First-principles data

Formula & Symmetry & System & experiment & Functional & Remark & Result \\
\hline
As2 Mg2 O7 & No. 12 & on the lattice of Mg2Ta2O7 & - & PBEsol & - & photon energy at which the absorption coefficient reaches 10 μm⁻¹ 3.676 eV; reflectance at 589 nm 10.84 %; refractive index at 589 nm 1.982; extinction coefficient at 589 nm 0.001; refractive index at 193 nm 1.823; extinction coefficient at 193 nm 0.298 \\
La1 Mn1 P2 Ru1 & No. 5 & - & - & SevenNet-l3i5 (machine-learned potential) & - & volume per atom 17.2 Å³/atom \\
Ca1 Cu2 Se2 & No. 164 & - & - & HSE12s & - & calculated band-gap energy 2.10 eV \\
ε-Au3In & - & - & a = 4.746, b = 5.864, c = 5.168 Å (X-ray diffraction, on the paper's own axes) & r²SCAN & - & a-axis lattice constant 4.698 Å; b 6.025 Å; lattice constant c 5.214 Å; mass density 15.88 g/cm^3; avg. NN distance r_NN 2.915 Å; minimum first-shell coordination distance d_min of In 2.914 Å \\
Nb1 S5 Se1 V2 & No. 156 & - & - & MACE-MPA-0 (machine-learned potential) & doubtful: it includes the strain energy of another functional's geometry & formation energy -0.84 eV per atom \\
Al1 Ga2 Gd1 Ni4 & No. 166 & - & - & SevenNet-0 (machine-learned potential) & - & K_0 108 GPa \\
Hf1 S3 Se5 Sn3 & No. 156 & +1% biaxial strain in the (0001) plane & - & rev-vdW-DF2 & - & calculated band-gap energy 0.59 eV \\
Mn2Fe3Co2Ni3 & P4/mmm & - & - & HSE06 & doubtful: it includes the strain energy of another functional's geometry & formation energy 0.12 eV per atom \\